SrCaPb (Pnma) by HSE06+D3 => formation energy per atom -0.7 eV/atom
orthoferrite SmFeO3 (Pnma) by r2SCAN+U => formation energy per atom -2.8 eV/atom [lab value: formation enthalpy = -1367 kJ/mol (compiled experimental thermochemistry)]